First-principles data

rock salt ScSb in Fm-3m | DFT-r2SCAN | cell volume per atom 25.4 Å^3/atom; vs observed: volume 25.14 Å³/atom (diffraction)
trigonal Al3NP2 in P3m1 | DFT-PBEsol | cell volume per atom 16.8 Å^3/atom
cubic Ba2CoPO6 in Fm-3m | MACE-MPA-0 (machine-learned potential) | cell volume per atom 12.3 Å^3/atom
Mg2Zn3S2Te3 in R3m, -3% uniaxial strain along [1-100] | DFT-PBEsol | cell volume per atom 25.7 Å^3/atom
tetragonal MoCo3 in I4/mmm | PET-OMat-S (machine-learned potential) | cell volume per atom 11.6 Å^3/atom; vs observed: MoCo3 (P63/mmc): volume 11.69 Å³/atom (diffraction)
hexagonal Nb2SiC in P6_3/mmc, -1% (0001) biaxial strain | DFT-r2SCAN | cell volume per atom 13.8 Å^3/atom
TaVCo4Mo2 in P-4m2 | DFT-r2SCAN | cell volume per atom 12.8 Å^3/atom
hexagonal ZrPo in P6_3/mmc, under uniaxial strain of +1% in the [1-100] direction | PBEsol+SOC | cell volume per atom 25.2 Å^3/atom; vs observed: unstrained ZrPo (P63/mmc): volume 24.30 Å³/atom (diffraction)
cubic GeSe, at 2 GPa | rev-vdW-DF2 | cell volume per atom 21.7 Å^3/atom; vs observed: GeSe (Pnma) at ambient pressure: volume 22.91 Å³/atom (diffraction)
tetragonal Na4SeO5 in I4 | DFT-HSE06 | cell volume per atom 12.4 Å^3/atom
tetragonal W2CoPt9 in P4/mmm | DFT-r2SCAN | cell volume per atom 15.1 Å^3/atom
monoclinic Pd7Cu2 in C2/m | EAM (force field) | cell volume per atom 14.2 Å^3/atom